EuCu3Si7 (R-3c) by PBE+U → magnetic moment 0.64 μB/atom
ZnSiN2 (R3m), pressure: 15 GPa by PBEsol → hole mass (harmonic mean over directions) 0.668 m_e
D022 TiAl3 by PBEsol → elastic Debye temperature 680.1 K [experiment: Debye temperature 681 K (single crystal, 295 K, from elastic constants, ultrasonic velocities)]
Cd2STe (P3m1), +3% biaxial strain in the (0001) plane by PBE+D4 → volume 30.7 Å³/atom
Zr3Ge3N8 (C2) by SevenNet-l3i5 (machine-learned potential) → bulk modulus 144 GPa
Ba2RuTaO6 (P4/mmm) by PBE (remark: doubtful: it includes the strain energy of another functional's geometry) → formation energy -2.38 eV/atom
TaSn2S3Se3 (P3m1), pressure: 0.5 GPa by optB88-vdW → volume 23.6 Å³/atom
SnSi3CGe3 (Cm), uniaxial strain ε = -1.2% along [001] by GFN1-xTB (tight binding) → energy relative to the unstrained cell 0.924 meV/atom, uniaxial stress, positive in tension -1.169 GPa
MnFePdNi5 (Amm2) by MACE-MPA-0 (machine-learned potential) → bulk modulus 190 GPa
SrZrPd2Sb2 (R3m) by vdW-DF (remark: doubtful: it includes the strain energy of another functional's geometry) → formation energy -0.78 eV/atom
zinc-blende GaSb (F-43m) by PBEsol → Vickers hardness (empirical estimate) 4.658 GPa, longitudinal speed of sound in a polycrystal 4.049 km/s, transverse speed of sound in a polycrystal 2.351 km/s, elastic Debye temperature 254.3 K [experiment: Knoop hardness 448 kgf/mm² (zincblende, 300 K), longitudinal speed of sound 4.26 km/s (298 K), transverse speed of sound 2.52 km/s, Debye temperature 267 K]
HfPtSe4 (P2/m) by PBE (remark: doubtful: the gap is so narrow that the bands may be crossed or inverted) → calculated band gap 0.04 eV
Fe3Ni3AsP2 (Pm) by PBE → magnetic moment 0.40 μB/atom
ordered Ga0.75Al0.25As (Cm), ordered, space group Cm, 46% unlike pairs by PBE+D3(BJ) (remark: doubtful: it includes the strain energy of another functional's geometry) → energy relative to the Pm order 0.269 meV/atom
TiSi2 (Immm) by PBEsol → density of states within about 0.2 eV of the Fermi level 0.458 states/eV per atom, mean Fermi velocity 5.937 10⁵ m/s, energy relative to the Fddd structure 167.4 meV/atom
LaLuO3 (P3m1), (0001)-plane biaxial strain: -0.75% by PW91 → energy relative to the unstrained cell 1.481 meV/atom, mean in-plane stress, positive in tension -2.006 GPa
Sc2O3 (R3m) by PBEsol → density 3.775 g/cm³, mean distance to the nearest neighbour 2.044 Å, lattice constant a 3.392 Å, lattice constant c 18.26 Å, mean distance from the Sc site to its first shell of neighbours 2.107 Å [experiment: Sc2O3 (cubic, Ia-3): density 3.864 g/cm³ (298 K)]
B2 CsCl, (001)-plane biaxial strain: +1.5% by AM05 → volume 36.0 Å³/atom [experiment: unstrained CsCl (Pm-3m): volume 34.84 Å³/atom (diffraction)]
Si6Ge3CSn2 (P1), (010)-plane biaxial strain: +2% by PBEsol → lattice constant a 6.832 Å, lattice constant b 6.718 Å, lattice constant c 6.860 Å, density 4.181 g/cm³, mean distance to the nearest neighbour 2.239 Å, shortest distance from C to its first shell of neighbours 1.968 Å
Ag3Cu3SnSb (Pmm2), pressure: 8 GPa by PET-OMat-S (machine-learned potential) → volume 16.0 Å³/atom
ordered Ga0.5In0.5BN2 (P2/m) by PBEsol → bulk modulus 157 GPa
Al (Fm-3m) by PBEsol → bulk modulus 83 GPa [experiment: bulk modulus 75.5 GPa (293 K, 99.99% purity)]
ScCu2InO4 (P-3m1), (0001)-plane biaxial strain: -1.5% by PBEsol → energy relative to the unstrained cell 4.965 meV/atom
SrZn2Si2 (P-3m1) by optB86b-vdW → formation energy -0.10 eV/atom